{"compound": "hexagonal YGaO3", "space_group": "P63cm", "method": "an optimally tuned hybrid with spin-orbit coupling", "computed band gap [eV]": 5.51}
{"compound": "copper zinc gallium sulfide (CuZn₂GaS₄)", "space_group": "No. 121", "method": "HSE06 hybrid DFT", "computed band gap [eV]": 2.69}
{"compound": "potassium vanadium iodide (KV₂I₆)", "space_group": "No. 162", "method": "HSE06 hybrid DFT", "computed band gap [eV]": 0.00}
{"compound": "strontium bismuth antimonide (SrBiSb)", "space_group": "No. 63", "method": "r2SCAN+rVV10", "computed band gap [eV]": 0.00}
{"compound": "α-Sr₂VO₄", "method": "r2SCAN meta-GGA", "computed band gap [eV]": 0.00, "experiment": "Sr2VO4 (I4/mmm): band gap = 0.2 eV (film, optical conductivity)"}
{"compound": "strontium americium zirconium oxide (Sr₂AmZrO₆)", "space_group": "No. 123", "method": "HSE06 hybrid DFT", "computed band gap [eV]": 2.68}
{"compound": "KTaB2O6", "space_group": "Pmn21", "method": "HSE06 hybrid DFT", "computed band gap [eV]": 5.29}
{"compound": "lanthanum silver oxide (LaAgO₂)", "space_group": "No. 166", "method": "an optimally tuned hybrid with spin-orbit coupling", "computed band gap [eV]": 4.69}
{"compound": "rock salt aluminium nitride", "method": "HSE06 hybrid DFT", "computed band gap [eV]": 6.08, "experiment": "AlN (hexagonal): band gap = 6.2 eV (300 K, direct)"}
{"compound": "rubidium mercury chloride (RbHgCl₃)", "space_group": "No. 62", "method": "HSE06 hybrid DFT", "computed band gap [eV]": 4.11}
{"compound": "Mg2PN3", "space_group": "Cmc21", "method": "DD-RSH-CAM", "computed band gap [eV]": 6.02, "experiment": "optical gap = 5.0 eV (at an unstated temperature, by diffuse reflectance spectroscopy)"}
{"compound": "Ni2CuSi4", "space_group": "R-3m", "method": "r2SCAN meta-GGA", "computed band gap [eV]": 0.00}
{"compound": "Mg₂ZnSeS₂", "space_group": "No. 36", "method": "HSE06 hybrid DFT", "computed band gap [eV]": 3.81}
{"compound": "calcium hafnium oxide (Ca₂HfO₄)", "space_group": "No. 61", "method": "HSE06 hybrid DFT", "computed band gap [eV]": 6.07}
{"compound": "nickel vanadium oxide (Ni₂V₄O₉)", "space_group": "No. 9", "method": "r2SCAN+U", "computed band gap [eV]": 0.61}
{"compound": "strontium bismuth oxide (SrBiO₃)", "space_group": "No. 146", "method": "HSE06 hybrid DFT", "computed band gap [eV]": 2.93}